Calculated properties

formula; space group; case; expt.; functional; remark; result
SrBeSi₂As₄; I4̄, no. 82; -; -; r2SCAN+rVV10; -; volume 22.3 Å3/atom
Bi₂S₂Se; R3̄m, no. 166; -; -; rVV10; -; "directionally averaged hole effective mass (harmonic mean) 0.380 m0; GH 21.89 GPa; Hill Young's modulus EH 55.16 GPa; C11 86.53 GPa; C12 27.48 GPa"
Al₄NP₃; R3m, no. 160; -; -; HSE; -; volume 17.8 Å3/atom
Sc4Zr; I4/m; -; -; BEEF-vdW; -; density of states N(E) averaged over approximately EF ± 0.2 eV 1.479 states/eV per atom
Sc₃SeS; P2/m, no. 10; -; -; LDA; -; calculated energy band gap 0.00 eV
Mg₃Zn₃S₄Te₂; P3m1, no. 156; -; -; r²SCAN; without LO-TO splitting; highest-frequency Γ mode without LO–TO splitting 403 1/cm
ordered In₀.₆Al₀.₄As; Imm2, no. 44; -; -; GGA-PBEsol; -; "directionally averaged hole effective mass (harmonic mean) 0.083 m0; GH 31.28 GPa; Hill Young's modulus EH 80.31 GPa; νH 0.284; calculated Vickers hardness (empirical relation) 4.723 GPa"
AlB2; P6/mmm; -; -; r2SCAN+D3(BJ)-ATM; -; "density of states N(E) averaged over approximately EF ± 0.4 eV 0.116 states/eV per atom; Drude ħω_p (rms average over x, y and z) 9.165 eV; in-plane Drude plasma frequency 8.437 eV; ħω_p,c 10.47 eV; direction-averaged resistivity scaling figure of merit (ρ0λ) 9.221 10⁻¹⁶ Ω m²; ab-plane ρ × λ 11.18 10⁻¹⁶ Ω m²"
magnesium orthogermanate; Imma, no. 74; same cell size and shape as Mg₂ZrO₄; Mg2GeO4 (spinel, Fd-3m): optical gap 5.1 eV (film, spectroscopic ellipsometry); HISS+SOC; -; calculated minimum direct band gap 4.997 eV
CoFePt₂; I4̄m2, no. 119; -; -; PBEsol+SOC; not the ground state; "density of states N(E) averaged over approximately EF ± 0.2 eV 1.476 states/eV per atom; maximum local spin moment 2.916 μ_B; maximum magnitude of the site-projected orbital moment 0.062 μ_B"
wurtzite ZnTe; P63mc; +1.12% shear strain between [0001] and [1-100]; ZnTe (P63mc): band gap 2.3 eV (nanostructure, micro-photoluminescence of single nanowires at room temperature); r²SCAN; -; calculated minimum direct band gap 1.830 eV
ordered Mg₀.₄Cd₀.₄Hg₀.₂Te; Imm2, no. 44; +1.6% equibiaxial strain in (100); -; r²SCAN; -; "wavenumber of the lowest-lying optical phonon at the Brillouin zone centre (negative if imaginary) 23.87 1/cm; orientationally averaged electronic relative permittivity εr,∞ 7.000; orientationally averaged refractive index in the long-wavelength limit 2.646"
Cd₄PbS₄Se; R3m, no. 160; -; -; r2SCAN+SOC; -; calculated minimum direct band gap 1.242 eV
CrSi2-type tantalum digermanide; -; -; volume 15.79 Å³/atom (diffraction); PET-OMat-S (machine-learned potential); -; volume 16.5 Å3/atom
ordered In₀.₅Al₀.₅P₀.₅Sb₀.₅; Pm, no. 6; -; -; r²SCAN; -; volume 27.3 Å3/atom
Ba₂AgP; R3m, no. 160; -; -; PET-MAD-S 1.6+D3(BJ) (machine-learned potential); -; ΔEf -0.78 eV atom⁻¹